Computed values

TlVC2 (R3m); PET-OMat-S (machine-learned potential) (remark: without LO-TO splitting); highest-frequency Γ mode without LO–TO splitting: 821 cm^-1
GaAl2NP2 (I-4m2); PET-OMAD-S (machine-learned potential) (remark: without LO-TO splitting); highest-frequency Γ mode without LO–TO splitting: 500 cm^-1
cubic BiNiCuAg (F-43m); DFT-PBE (remark: without LO-TO splitting); highest-frequency Γ mode without LO–TO splitting: 131 cm^-1
rock salt ScP (Fm-3m); LDA+SOC (remark: without LO-TO splitting); highest-frequency Γ mode without LO–TO splitting: 333 cm^-1
orthorhombic Al3PAsBi (Imm2); DFT (LDA) (remark: without LO-TO splitting); highest-frequency Γ mode without LO–TO splitting: 401 cm^-1
hexagonal diamond Sn (P63/mmc); DFT-PBEsol (remark: without LO-TO splitting); highest-frequency Γ mode without LO–TO splitting: 190 cm^-1 [measured: Sn (beta-Sn, body-centred tetragonal, I41/amd): highest zone-centre phonon = 125.1 cm⁻¹ (300 K, Raman scattering)]
monoclinic MgH4ZnO4 (P2/m), (100) plane strained biaxially by +1.2%; PBE+D3(BJ) (remark: without LO-TO splitting); highest-frequency Γ mode without LO–TO splitting: 3714 cm^-1
tetragonal NiPdBaAs2 (I-4m2); MACE-MPA-0 (machine-learned potential) (remark: without LO-TO splitting); highest-frequency Γ mode without LO–TO splitting: 187 cm^-1